Computed values

| Crystal | Space group | System | Theory | Remark | Result | measured |
|---|---|---|---|---|---|---|
| rutile germanium dioxide | P4$_2$/mnm | (100) facet, 6.6 Å film | HSE06@PBE | - | theoretical energy gap 3.92 eV | bulk GeO2 (rutile, P42/mnm): band gap = 4.68 eV (10 K, optical absorption) |
| triclinic Mg$_4$SiGe$_3$N$_8$ | P1 | - | mBJ | doubtful | m$_h$* (harmonic average over directions) 2.268 m_e | - |